DFT results

Compound	Symmetry	Case	Theory	Remark	Result	experiment
potassium gold sulfide KAuS	Cmcm	-	PBEsol0	-	theoretical minimum vertical band gap 3.535 eV	-
NbW3S7Se	Pm	+1% uniaxial strain parallel to [100]	PBE+D3(BJ)	-	cell volume per atom 18.0 Å^3/atom	-
C40 TaSi2	P6422	-3% uniaxial strain along [1-100]	PBEsol	-	cell volume per atom 14.0 Å^3/atom	unstrained TaSi2 (P6422): volume = 14.47 Å³/atom (diffraction)
K2SeBr6	Fm-3m	-	PBE	-	cell volume per atom 34.1 Å^3/atom	volume = 30.91 Å³/atom (diffraction)
lithium hydrosulfide	Pmc21	-	r²SCAN	-	reciprocal of the direction-averaged inverse hole effective mass 0.991 m₀	-
TiGeO4	Cmmm	-	PBEsol	-	E_form -2.46 eV/atom	-
TlPb intermetallic	R-3m	-	PBEsol	-	cell volume per atom 29.2 Å^3/atom	-
niobium phosphide	I41md	+0.75% (100) biaxial strain	PET-MAD-S 1.6 (machine-learned potential)	without LO-TO splitting	ω_max(Γ) 355 cm-1	unstrained NbP (non-centrosymmetric body-centred tetragonal (NbAs type), I41md): highest zone-centre phonon = 389.2 cm⁻¹ (single crystal, 300 K, polarized micro-Raman)
rock-salt NbC	Fm-3m	-	PBE	-	electronic density of states near the Fermi level (within about 0.2 eV) 0.371 states/eV per atom; mean Fermi velocity ⟨vF⟩ 8.021 10⁵ m/s; GH 207.3 GPa; VRH Young's modulus 505.9 GPa; elastic constant C11 660.2 GPa; elastic constant C12 121.9 GPa	shear modulus = 198 GPa (room-temperature experiment of Brown et al. 1966), Young's modulus = 580 GPa, C11 = 620 GPa (rock salt, single crystal), C12 = 200 GPa (rock salt, single crystal)
SnTiC2	R-3m	-	PBE	-	electronic density of states near the Fermi level (within about 0.2 eV) 0.234 states/eV per atom; mean Fermi velocity ⟨vF⟩ 5.174 10⁵ m/s	-
HfTiAs2Br2	-	atomically thin sheet, ε_biax = +2% in plane	HSE06	-	theoretical band gap 2.20 eV	-
TaNbC2	P4/mmm	-	PET-OMat-S (machine-learned potential)	-	minimum optical phonon frequency ω_min at the Γ point (imaginary modes negative) 166.0 cm-1	-